Simulation summary

cristobalite-like germanium(IV) selenide (I-42d), (110)-oriented surface, d_slab = 10.2 Å by HSE06@PBE -> calculated direct band gap 2.329 eV; vs experimental value: bulk GeSe2 (P21/c): band gap = 2.5 eV (crystalline)
scheelite-type lead tungsten oxide (I4_1/a), (001)-oriented surface, d_slab = 6.0 Å by PBE0@PBE -> calculated direct band gap 5.580 eV; vs experimental value: bulk PbWO4 (scheelite, I41/a): band gap = 3.9 eV
θ-aluminum(III) oxide (C2/m), (100)-oriented surface, d_slab = 5.8 Å by HSE06@PBE -> calculated direct band gap 6.018 eV; vs experimental value: bulk Al2O3 (hR10, R-3c): band gap = 8.7 eV (ceramic, >99% purity)
chalcopyrite AgAlS2 (I-42d), (110) surface, 6.0 Å film by DFT (PBEsol) -> calculated direct band gap 1.911 eV; vs experimental value: bulk AgAlS2 (I-42d): band gap = 3.19 eV (single crystal, 300 K, thermoreflectance)